Calculations on the (100) surface of BaZrO3 (space group I4/mcm) (9.0 Å film) with DFT (PBE) yield an IP of 5.82 eV.

With DFT (PBEsol), we obtain for Fe2Co3PtNi2 (space group Pmmm) an electronic DOS in a window of about ±0.4 eV centered on the Fermi energy of 0.920 states/eV per atom, a spin polarization around the Fermi energy of -39.77 % and a largest on-site spin moment of 2.809 Bohr magnetons.

As measured, LiAlO2 (P41212) has a volume of 10.52 Å³/atom (diffraction). Calculations on LiAlO2 (lithium aluminate) (space group P41212) with DFT (PBEsol) yield a volume of 10.5 A^3/atom.

Calculations on the (0001) surface of 4H-Ge (space group P63/mmc) (19.7 Å film, hydrogen-capped) with DFT (PBE) (remark: doubtful: it includes the strain energy of another functional's geometry) yield an excess energy per unit surface area vs. the bulk and free H2 molecules of 0.241 J m-2.

With r2SCAN+rVV10, we obtain for a neutral Mo vacancy (next to 3 Se and 3 Te) in Mo2Se3Te (space group P3m1) (24-atom cell) (remark: doubtful: the moment doesn't fit the electron count, so bands are partly filled on this k-mesh) a net spin magnetic moment per cell of 0.734 Bohr magnetons and a largest on-site spin moment of 0.089 Bohr magnetons.

Calculations on the neutral point defect Sc_Ge (site 2 of 2) in Ge2 Sb1 Sc1 Te5 (space group P3m1) (vs. pure elements, 36 atoms/cell) with DFT (LDA) (remark: doubtful: it includes the strain energy of another functional's geometry) yield a ΔEf of -1.98 eV.

With PBEsol+D3(BJ), we obtain for the (11-20) surface of K4ZnAs2 (space group R-3m) (8.5 Å film) a CBM depth below vacuum of 2.02 eV.

Measurements on BeF2 (P6222) find a = 4.9, c = 5.38 Å (diffraction). With DFT (r2SCAN), we obtain for β-quartz beryllium fluoride a cell length a of 4.864 Å.

Calculations on a sheet of MoO2Br2 (molybdenum dibromide dioxide) (space group Cc) (2-layer slab) with vdW-DF2 yield a CBM depth below vacuum of 5.92 eV.

With RPBE+D3, we obtain for the (100) surface of Li2Sn5 (space group P4/mbm) (15.2 Å film) a work function of 3.59 eV.

Calculations on Br1 F1 Na2(110) surface (space group P4/mmm) (slab thickness = 11.2 Å) with rSCAN (remark: doubtful: it includes the strain energy of another functional's geometry) yield a surface energy σ of -0.05 J m-2.

With PBE+D3(BJ), we obtain for Bi substituting for S (next to 3 Mo) in NbMoS4 (space group P-6m2) (25% Bi) a cell length a of 3.263 Å, a lattice parameter c of 12.58 Å, a mean dopant–neighbour distance over the 3 closest atoms of 2.996 Å and a volumetric strain based on volume per atom of 7.946 %.

With DFT (r2SCAN), we obtain for S3 Se1 Sn1 Ti1 (space group P3m1) a theoretical energy of the lowest unoccupied state relative to the highest occupied state of 0.181 eV.

Calculations on Se4 Sn1 Zr1 (space group P2/m) with PBE+D3(BJ) yield an average interlayer spacing of 5.958 Å.

When AlN (P63mc) is measured, the volume is 10.43 Å³/atom (diffraction). Calculations on rock-salt aluminum nitride with DFT (r2SCAN) yield a volume of 8.2 A^3/atom.

With HSE06@PBE, we obtain for ordered In0.5Ga0.5P0.5As0.5(010) surface (space group Cm) (slab thickness = 6.1 Å) a CBM depth below vacuum of 4.53 eV.

Calculations on the point defect Br_Se (site 2 of 3) in ordered GaTe0.25Se0.75 (space group P3m1) (site fraction 1/12) with PBEsol+D3(BJ) (remark: doubtful: it includes the strain energy of another functional's geometry) yield an energy of substitution of 0.51 eV.

Calculations on the point defect Br_Se (next to 1 Hg and 3 Mg) in ordered Hg0.5Mg0.5Se (space group P63mc) (site fraction 1/16) with PBEsol+D3 yield a theoretical widest band gap in the vicinity of the Fermi level of 0.276 eV and a theoretical energy of the lowest unoccupied state relative to the highest occupied state of 0.000 eV.

With PET-OMat-S (machine-learned potential), we obtain for the point defect S_P in zinc-blende boron phosphide (site fraction 1/27) an energy of substitution of 1.12 eV.

With DFT (PBE), we obtain for the (11-20) surface of Ga2AlP3 (space group P3m1) (9.7 Å film) a CBM depth below vacuum of 4.42 eV.

With DFT (PBEsol), we obtain for the neutral point defect V_Sn in ordered Sn0.5Ge0.5O2 (space group Pmn21) (24-site supercell) a net spin magnetic moment per cell of 4.001 Bohr magnetons and a largest on-site spin moment of 0.562 Bohr magnetons.

Calculations on Mo1 S3 Se1 Sn1 (space group Pm) with PBE+D3(BJ) yield a theoretical bandgap energy of 0.00 eV.

With PBE0@PBE, we obtain for ordered Al0.5Ga0.5N (space group Pmc21) a theoretical bandgap energy of 5.01 eV.

With hybrid DFT (HSE06), we obtain for a (001) film of SiO2 (silica) (around 8 angstroms thick, outermost silicon swapped out for germanium) a theoretical bandgap energy of 2.86 eV.